DFT results

At the OFR2 level, beta-GeS2 (P2_1/c) shows a calculated bandgap of 2.44 eV. When GeS2 (phase not stated) is measured, the band gap is 3.4 eV.
According to BLYP, triclinic Ag2Mo2O7 (remark: it relaxed far from the starting structure) has an a-axis lattice constant of 6.152 Å, a unit cell dimension b of 8.248 Å, a unit cell dimension c of 7.798 Å, an α of 115.42 °, a crystallographic angle β of 91.13 ° and a unit-cell parameter γ of 101.52 °. When it is measured, a = 6.095, b = 7.501, c = 7.681 Å (single crystal, single-crystal XRD, on the paper's own axes).
According to BLYP, double perovskite La2MgTiO6 has an average volume per atom of 12.9 Å³/atom. Experimentally, La2MgTiO6 (P21/c) has a volume of 12.10 Å³/atom (diffraction).
At the B3LYP level, vacancy-ordered double perovskite Rb2SnBr6 (Fm-3m) shows a formation energy from the elements of -1.32 eV/atom.